Computed values

| Crystal | Symmetry | System | observed | Method | Remark | Result |
|---|---|---|---|---|---|---|
| Sr2SbBr | I41/amd | - | - | PET-OMAD-S (machine-learned potential) | - | bulk modulus 28 GPa |
| CsBC | P6_3/mmc | - | - | r²SCAN | - | density 5.680 g/cm³; mean distance to the nearest neighbour 2.206 Å; lattice constant a 3.072 Å; lattice constant c 11.14 Å; mean distance from the Cs site to its 18 nearest neighbours 3.226 Å |
| Cs2Sn2Te5S | P1 | - | - | r²SCAN | - | electron effective mass 0.69 m_e |
| TaAu | Cmme | at a pressure of 20 GPa | - | MACE-MPA-0 (machine-learned potential) | doubtful: it relaxed to a cell whose proportions differ from the given one's by over 8%; without LO-TO splitting | highest zone-center phonon 171 cm-1 |
| NaScOsH6 | F-43m | - | - | r²SCAN+rVV10+SOC | - | electron effective mass 0.97 m_e |
| BaSrCaF6 | Imm2 | - | - | r²SCAN+D3(BJ)-ATM | - | electron effective mass 0.54 m_e |
| CuAu-type NbIr | - | +1.6% biaxial strain parallel to (110) | - | HSE | without LO-TO splitting | highest zone-center phonon 201 cm-1 |
| Cu2CdPbS2Se2 | C2 | +1.2% shear strain between [010] and [100] | - | GGA-PBEsol | - | lowest optical phonon at the zone centre (negative if imaginary) 52.20 cm⁻¹ |
| B1 strontium selenide | - | - | volume 30.23 Å³/atom (diffraction) | GGA-PBEsol | - | volume 29.7 Å³/atom |
| In2CF2 | P-3m1 | - | - | GGA-PBEsol | without LO-TO splitting | highest zone-center phonon 455 cm-1 |
| Co9Al2Ga | Immm | - | - | r²SCAN | - | calculated band gap 0.00 eV |
| Hg3CdSe2Te2 | Pmm2 | - | - | SOGGA | - | formation energy -0.20 eV/atom |
| AcZn2PN4 | I-42m | +2.25% biaxial strain parallel to (100) | - | TASK | - | calculated smallest direct gap 2.741 eV |
| GeNb2SiSb2 | P-4m2 | - | - | mBEEF | - | density of states within about 0.2 eV of the Fermi level 0.163 states/eV per atom |
| LiBa2AgAs2 | P-6m2 | - | - | PET-OMAD-S+D3(BJ) (machine-learned potential) | - | shear modulus (Hill average) 31.73 GPa; Young's modulus (Hill average) 77.39 GPa; elastic constant C11 101.4 GPa; elastic constant C12 26.40 GPa; elastic constant C13 28.85 GPa; elastic constant C33 56.70 GPa |
| SrCoO6I | P312 | - | - | SevenNet-l3i5 (machine-learned potential) | - | bulk modulus 64 GPa |
| VIr3 | Pm-3m | - | volume 13.83 Å³/atom (diffraction) | SCAN | - | volume 13.3 Å³/atom |
| Sr2MgAlIn2 | P1 | - | - | PET-OMat-S (machine-learned potential) | - | volume 29.4 Å³/atom |
| NaLiGeF6 | P312 | - | - | r²SCAN | - | lowest optical phonon at the zone centre (negative if imaginary) 124.6 cm⁻¹; mean electronic relative permittivity 1.911; long-wavelength refractive index (mean over directions) 1.383; birefringence (extraordinary less ordinary index) -0.023 |
| CsRbTeF4Br2 | I-4m2 | - | - | r²SCAN | - | hole mass (harmonic mean over directions) 0.880 m_e; highest zone-centre vibration of the computed cell 477.8 cm⁻¹; energy of mixing from Rb2TeF4Br2 and Cs2TeF4Br2 in the I4/mmm structure 3.063 meV/atom |
| Al2Ga2N3P | Cm | - | - | AM05 | - | calculated band gap 0.19 eV |
| YNi2Al3 | P6/mmm | - | - | GGA-PBEsol | - | formation energy -0.64 eV/atom |
| SrCaNCl | R3m | - | - | r²SCAN+D4 | - | electron effective mass 0.56 m_e |
| HfTi2Fe2OsAl6 | Cm | - | - | r²SCAN | - | highest zone-centre vibration of the computed cell 433.0 cm⁻¹; energy of mixing from HfTi2Os3Al6 and HfTi2Fe3Al6 in the Imm2 structure -3.903 meV/atom |